Computed values

SG4 gives Sn1 Sr4 Te5 (I4/mmm) (+1.5% uniaxial strain along [001]) a cell volume per atom of 35.5 A^3/atom.

r2SCAN gives Ag1 La2 Zn3 (Cm) a cell volume per atom of 22.8 A^3/atom.

optB88-vdW gives ordered CdS<sub>0.25</sub>Se<sub>0.25</sub>Te<sub>0.5</sub> (Amm2) a cell volume per atom of 31.8 A^3/atom.

PBEsol gives AlGeP (P3m1) a cell volume per atom of 21.3 A^3/atom.

HISS gives Ag1 Cu3 (I4/mmm) a cell volume per atom of 13.5 A^3/atom.

PBEsol gives HfPtZn2 (F-43m) a cell volume per atom of 15.6 A^3/atom.

HSE06 gives ScCu2Zn (Fm-3m) a cell volume per atom of 15.0 A^3/atom.

r2SCAN+rVV10 predicts that ScInSb2Se6 (R3m) has a cell volume per atom of 26.1 A^3/atom.

PET-OMAD-S (machine-learned potential) predicts that ordered ZnSnSb<sub>1.5</sub>P<sub>0.5</sub> (C2) has a cell volume per atom of 28.5 A^3/atom.

HSE06 predicts that Au1 La1 Sn1 (P6<sub>3</sub>mc) has a cell volume per atom of 26.1 A^3/atom.

HISS gives Hf3 Mg1 P4 (Pm-3m) a cell volume per atom of 17.9 A^3/atom.

PBEsol gives B1 P1 (P6<sub>3</sub>/mmc) a cell volume per atom of 10.1 A^3/atom. In the lab, B1 P1 (F-43m) shows a volume of 11.77 Å³/atom (diffraction).